DFT results

Calculations on Hf1 O6 Sn1 Zn2 (R3) (at 16 GPa) with HSE06@PBE yield a calculated VBM–CBM gap of 5.06 eV.
Calculations on CuAsPCl (P3m1, No. 156) with HSE yield a calculated VBM–CBM gap of 0.85 eV.
With GGA-PBEsol, we obtain for a freestanding sheet of SnSeTe (+3.6% biaxial strain in its plane) (remark: doubtful: the gap is so narrow that the bands may be crossed or inverted) a calculated VBM–CBM gap of 0.03 eV.
With GLLB-SC, we obtain for pyrochlore yttrium hafnate a calculated VBM–CBM gap of 6.06 eV.
With PBE0@PBE, we obtain for ordered Ba$_{0.5}$Sr$_{0.5}$HfO$_3$ (P4/mmm, No. 123) (-1.6% biaxial strain in the (110) plane) a calculated VBM–CBM gap of 6.18 eV.
As measured, Ga0.5In0.5As (alloy, F-43m) has a band gap of 0.81 eV. With HSE, we obtain for InGaAs2 (P3m1) a calculated VBM–CBM gap of 0.16 eV.
Calculations on Al$_2$GaBN$_4$ (Pm, No. 6) with HSE06@PBE yield a calculated VBM–CBM gap of 4.50 eV.
Calculations on ordered Ge$_{0.5}$Si$_{0.5}$O$_2$ (F-43m, No. 216) with r²SCAN yield a calculated VBM–CBM gap of 4.77 eV.
Calculations on Ti$_2$ZrPb$_3$O$_9$ (Cmm2, No. 35) (+3.6% uniaxial strain along [010], other dimensions held) with GGA-PBE yield a calculated VBM–CBM gap of 2.14 eV.
Calculations on cubic lead titanate with GW (G0W0 from PBE) yield a calculated VBM–CBM gap of 2.84 eV.
With GGA-PBEsol, we obtain for NiPd$_2$Ge$_2$Si (P-4m2, No. 115) (-3.6% biaxial strain in the (001) plane, other dimensions held) a calculated VBM–CBM gap of 0.00 eV.
With HSE06@PBE, we obtain for ordered Hf$_{0.5}$Zr$_{0.5}$O$_2$ (Pc, No. 7) (+1% biaxial strain in the (100) plane) a calculated VBM–CBM gap of 5.74 eV.
Calculations on Ca$_3$SiSe (Imma, No. 74) (-2% biaxial strain in the (001) plane) with HSE06@PBE yield a calculated VBM–CBM gap of 0.91 eV.
Calculations on WTeO6 (R-3) (+1% biaxial strain in the (0001) plane) with HSE06@PBE yield a calculated VBM–CBM gap of 3.01 eV.
With r²SCAN, we obtain for ordered MgS$_{0.8}$Se$_{0.2}$ (R3m, No. 160) a calculated VBM–CBM gap of 3.46 eV.
With PBE0@PBE, we obtain for SnHf$_3$S$_8$ (P-3m1, No. 164) (+1% biaxial strain in the (0001) plane) a calculated VBM–CBM gap of 2.45 eV.
Calculations on rock-salt terbium nitride (-0.8% uniaxial strain along [111]) with GGA-PBEsol yield a calculated VBM–CBM gap of 0.00 eV.
With HSE06@PBE, we obtain for LuAP (LuAlO$_3$) (R3c, No. 161) (-0.8% biaxial strain in the (0001) plane) a calculated VBM–CBM gap of 7.24 eV.
With HSE06@PBE, we obtain for ordered Rb$_{0.5}$Li$_{0.5}$Se (P6$_3$/mmc, No. 194) (on the lattice of KLiSe2) a calculated VBM–CBM gap of 1.64 eV.
When unstrained RuTi (B2, Pm-3m) is measured, the band gap is 0 eV (a metal, no gap). Calculations on RuTi (Pm-3m) (on the lattice of RuAl) with rev-vdW-DF2 yield a calculated VBM–CBM gap of 0.00 eV.
Calculations on CuLiCl$_2$ (P4/mmm, No. 123) with HSE yield a calculated VBM–CBM gap of 3.44 eV.
In the lab, Cs2AgInBr6 (Fm-3m) shows an optical gap of 2.36 eV (powder, diffuse reflectance). With r²SCAN, we obtain for double perovskite cesium silver indium bromide a calculated VBM–CBM gap of 0.73 eV.
With HSE, we obtain for PtSSe (Cm) (on the lattice of SnSSe) a calculated VBM–CBM gap of 1.16 eV.
Experimentally, Mg0.5Zn0.5O (alloy) has a band gap of 4.5 eV (film). With HSE06@PBE, we obtain for MgZnO2 (P3m1) a calculated VBM–CBM gap of 3.58 eV.